Computed values

Hf3Si3N8 in P-6, #174, on the lattice of Ge3Si3N8 by mBJ => average electron effective mass 0.53 m₀
RuNi in P4/mmm, #123 by DFT-r2SCAN => V/N 12 Å3/atom
Ta2LuScO8 in P2, #3, -1.5% uniaxial strain along [001] by DFT-PBEsol => calculated lowest direct band-gap energy E_dir 3.957 eV
t-Se by DFT (LDA) (remark: doubtful: it relaxed to a cell whose proportions differ from the given one's by over 8%) => lowest optical phonon frequency at Γ (imaginary shown as negative) 137.9 cm⁻¹
TaRe2 in I4/mmm by rSCAN => calculated E_gap 0.0 eV
MoSSe in P-6m2, -2% biaxial strain in the (0001) plane by DFT (LDA) (remark: without LO-TO splitting) => highest-frequency Γ mode without LO–TO splitting 474 cm⁻¹ [measured: MoSSe (P3m1): highest zone-centre phonon 442 cm⁻¹ (film, 1 layer, 10 K, Raman)]
Ti3Zr2HfN6 in Cm, #8 by MACE-MPA-0 (machine-learned potential) (remark: without LO-TO splitting) => highest-frequency Γ mode without LO–TO splitting 543 cm⁻¹
C in Cmcm, #63 by PBE0 => calculated E_gap 4.8 eV [measured: C (phase not stated): band gap 5.47 eV (indirect)]
Ga2SiTe in P3m1, #156 by DFT-HSE06 => calculated E_gap 0.2 eV
BiSb in P2_1/m, #11, -1% uniaxial strain along [001] by DFT-PBE => largest Bi–ligand distance in the first coordination shell 3.487 angstrom, strain averaged over the two transverse directions 0.181 %
Ti2SrBaO6 in P4/mmm, #123 by DFT-PBEsol => a 3.941 angstrom, c 7.877 angstrom, density 5.655 g/cm^3, mean nearest-neighbour (NN) spacing 2.121 angstrom
Al2PAs in R3m, -1.5% uniaxial strain along [0001] by HSE06@PBE => calculated E_gap 2.1 eV
TiTa3O8 in P2/m by PET-OMat-S (machine-learned potential) => VRH shear modulus G 101.9 GPa, Young's modulus E in the Hill approximation 264.9 GPa, Poisson's ratio from the Hill-averaged bulk and shear moduli 0.300, longitudinal sound velocity v_l (polycrystalline) 6.483 km s⁻¹, polycrystalline shear wave velocity 3.465 km s⁻¹, Θ_D (elastic) 507.3 K
ScSbSeTe2 in P2_1/m, #11, -4.5% biaxial strain in the (001) plane by r2SCAN+D3(BJ) (remark: doubtful) => average electron effective mass 1.09 m₀
GeSi3 in C2/m, at 4 GPa by GFN1-xTB (tight binding) (remark: without LO-TO splitting) => highest-frequency Γ mode without LO–TO splitting 479 cm⁻¹ [measured: Si0.75Ge0.25 (diamond-type random alloy, Fd-3m): highest zone-centre phonon 502 cm⁻¹ (film, 300 K, Raman scattering)]
AlGaN2 in P3m1, #156 by GLLB-SC => m_h* (harmonic average over directions) 0.658 m₀